First-principles data

Within PBEsol, maricite NaMnPO4 (Pnma) (remark: not the ground state) is found to have a largest spin moment on one atom of 4.061 μB.
NaBiTe2 (Fdd2) was studied in PBE (remark: doubtful), where its hole mass (harmonic mean over directions) equals 0.352 m_e.
O8Si3Ti (P-4m2) (P-4m2-ordered) was studied in MACE-MPA-0 (machine-learned potential), where its volume equals 19.0 Å³ per atom.
C2MoV (P4/mmm) was studied in PBE, where its volume equals 9.8 Å³ per atom.
TiO2(B) (C2/m) (+1.2% biaxial strain in the (010) plane) was studied in MACE-MPA-0 (machine-learned potential), where its energy relative to the unstrained cell equals 2.720 meV/atom and its mean in-plane stress, positive in tension equals 2.894 GPa.
ordered In0.5GaAl0.5O3 (R3) was studied in PBE (remark: doubtful), where its hole mass (harmonic mean over directions) equals 1.512 m_e.
Ag3AsS3 (R3c) ((0001) in-plane biaxial strain of -3.6%, no out-of-plane cell relaxation) was studied in r²SCAN, where its hole mass (harmonic mean over directions) equals 0.467 m_e, its energy relative to the unstrained cell equals 16.03 meV/atom and its mean in-plane stress, positive in tension equals -3.438 GPa.
Ca2ClF3 (R3m) was studied in PBEsol, where its static dielectric constant equals 7.4.
K5NaS3 (P-62m) was studied in LDA, where its computed smallest direct gap equals 1.364 eV.
CHfNV (P4/mmm) (keeping the TiHfCN lattice) was studied in PBEsol, where its density of states within about 0.2 eV of the Fermi level equals 0.642 states/eV per atom and its mean Fermi velocity equals 4.309 10⁵ m/s.
c-BN (at 3 gigapascals) was studied in GFN1-xTB (tight binding), where its computed smallest direct gap equals 9.939 eV. In experiments on BN (hexagonal (layered), P63/mmc), the smallest direct gap is 6.42 eV (film, 300 K, photocurrent excitation spectroscopy).
Within PBE0, BaO3Ti (Amm2) (biaxial ε_∥ = -1.6%, (001) plane) (remark: doubtful: the step to a band edge, which was taken from another method's bands, may not hold here) is found to have a computed band gap of 4.25 eV. Measurements on unstrained BaO3Ti (perovskite, P4mm) find a band gap of 3.3 eV (approximate).